Computed values

Crystal; Space group; Case; experiment; Functional; Remark; Result
WNiAl3; I4mm; on the lattice of WRuAl3; -; DFT (PBE); -; electronic density of states near the Fermi level (within about 0.2 eV) 0.658 states/eV per atom
MoN2Zr; P-6m2; -; -; DFT (PBEsol); -; electronic density of states near the Fermi level (within about 0.2 eV) 0.532 states/eV per atom
InNaO; P4/mmm; -2.4% (001) biaxial strain; -; WC; -; "electronic density of states near the Fermi level (within about 0.2 eV) 0.213 states/eV per atom; Fermi-surface average of vF 5.800 10⁵ m/s"
CoMnNiPt; Pmm2; +1% (100) biaxial strain; -; TPSS; -; "electronic density of states near the Fermi level (within about 0.2 eV) 0.821 states/eV per atom; Fermi-surface average of vF 2.989 10⁵ m/s; spin polarization ratio near the Fermi energy -29.71 %; largest single-site spin moment (m_max) 3.334 μ_B"
Sr2TiNbO6; P4/mmm; -; -; DFT (PBEsol); -; electronic density of states near the Fermi level (within about 0.2 eV) 0.197 states/eV per atom
MoTa2W2; I4mm; -; -; PW91; -; electronic density of states near the Fermi level (within about 0.2 eV) 0.518 states/eV per atom
Ni3Pd; Pmmn; ferromagnetically ordered; -; rVV10; -; "electronic density of states near the Fermi level (within about 0.2 eV) 2.046 states/eV per atom; spin polarization ratio near the Fermi energy -82.24 %; largest single-site spin moment (m_max) 0.701 μ_B"
N5Nb2Ta2Ti; C2/m; +0.5% (001) biaxial strain; -; DFT (PBE); -; "electronic density of states near the Fermi level (within about 0.2 eV) 0.364 states/eV per atom; strain-induced change in total energy 0.901 meV/atom; mean in-plane normal stress in the tension-positive convention 2.921 GPa"
NbO6RuSr2; I4/m; -3% (001) biaxial strain; -; optB88-vdW; -; "electronic density of states near the Fermi level (within about 0.2 eV) 0.335 states/eV per atom; spin polarization ratio near the Fermi energy -77.10 %; largest single-site spin moment (m_max) 0.686 μ_B"
CrW3C2N2; Fmm2; +2.4% biaxial strain in the (001) plane; -; DFT (PBE); -; "electronic density of states near the Fermi level (within about 0.2 eV) 0.427 states/eV per atom; strain-induced change in total energy 29.77 meV/atom; mean in-plane normal stress in the tension-positive convention 19.20 GPa"
Ba-122 (As2BaFe2); -; +1% (001) biaxial strain; -; DFT (PBE); -; electronic density of states near the Fermi level (within about 0.2 eV) 0.571 states/eV per atom
D023 Al3Hf; -; under an applied pressure of 10 GPa; Al3Hf (I4/mmm) at ambient pressure: melting point = 1863 K (assessed phase diagram); DFT (r2SCAN); -; "electronic density of states near the Fermi level (within about 0.2 eV) 0.260 states/eV per atom; melting point 2285 K"
NaS4ScY2; C2/m; ε_[010] = +3%, uniaxial; -; DFT (r2SCAN); doubtful: the average over energy may be far from the value at the Fermi level itself, and can even change the other way; electronic density of states near the Fermi level (within about 0.2 eV) 0.344 states/eV per atom
V2MoRu; Fm-3m; at 6 GPa; -; WC; -; electronic density of states near the Fermi level (within about 0.2 eV) 0.531 states/eV per atom
Cd7Si; P4/mmm; -0.5% uniaxial strain along [001]; -; PW91; -; electronic density of states near the Fermi level (within about 0.2 eV) 0.341 states/eV per atom
Mn2Fe2PdNi3; P4mm; +1.5% uniaxial strain along [001]; -; DFT (PBEsol); -; "electronic density of states near the Fermi level (within about 0.2 eV) 0.800 states/eV per atom; spin polarization ratio near the Fermi energy -35.51 %; largest single-site spin moment (m_max) 3.403 μ_B; strain-induced change in total energy 0.746 meV/atom; uniaxial stress (tension positive) 1.471 GPa"